First-principles data

* Ti$_{2}$BC(100) surface (P2$_{1}$/m), film thickness 8.7 Å: PBEsol N(E) within ~0.2 eV of E$_{F}$ 0.352 states/eV per atom
* RuIr (Pmmn): PBE cell parameter a 2.740 Å, unit cell dimension b 4.348 Å, c 4.747 Å, density 17.22 g/cm^3, average nearest-neighbour interatomic distance 2.686 Å, closest atom–atom distance 2.685 Å
* ordered Zr$_{0.5}$Ti$_{0.5}$N(11-20) surface (P-6m2), film thickness 6.2 Å: PBE surface formation energy 2.3 J/m²
* AgTaS$_{3}$ (Cmcm), Cu$_{i}^{0}$ defect, 30-atom simulation cell: PBE (remark: doubtful) N(E) within ~0.4 eV of E$_{F}$ 0.128 states/eV per atom
* TiVRuC (P-3m1), Vac$_{Ti}^{0}$ defect, 32-atom simulation cell: LDA N(E) within ~0.4 eV of E$_{F}$ 0.710 states/eV per atom
* 3R-AgAlO$_{2}$, In$_{Al}$ defect, 1 of 7 replaced: r²SCAN calculated largest energy gap near the Fermi level 1.723 eV, calculated energy of the lowest unoccupied state relative to the highest occupied state 1.723 eV [experiment: undoped AgAlO2 (3-layer polytype, R-3m): band gap 3.2 eV (powder, diffuse reflectance)]
* NiGa$_{2}$S$_{4}$ (C2/m), V$_{Ga}^{0}$ defect, 28-atom simulation cell: rev-vdW-DF2 (remark: doubtful) total magnetic moment per cell 0.998 Bohr magnetons, largest atomic spin magnetic moment 0.984 Bohr magnetons
* CdAg(11-20) surface (P-6m2), film thickness 7.5 Å: PBEsol E$_{vac}$ − E$_{F}$ 4.2 eV
* CoNi2Si6 (P-3m1), (11-20) surface, 5.7 Å film: PBE N(E) within ~0.2 eV of E$_{F}$ 0.537 states/eV per atom
* Ta$_{2}$NbC$_{3}$(001) surface (I4/mmm), film thickness 20.0 Å: PW91 calculated band gap 0.0 eV
* Al$_{2}$O$_{3}$(0001) surface (P3$_{1}$21), film thickness 8.3 Å: HSE06@PBE calculated band gap 5.3 eV [experiment: bulk Al2O3 (phase not stated): band gap 8.8 eV]
* Ga2AlP2As (P3m1), Sn substituting for As, 1 in 4: PBEsol substitution energy E$_{sub}$ 2.1 eV